First-principles data

Crystal	Symmetry	Functional	Volume [Å³/atom]	observed
B2 LuMg	Pm-3m	GGA-PBEsol	24.9	volume 25.89 Å³/atom (diffraction)
In3PSb2	Imm2	DFT-LDA	30.1	-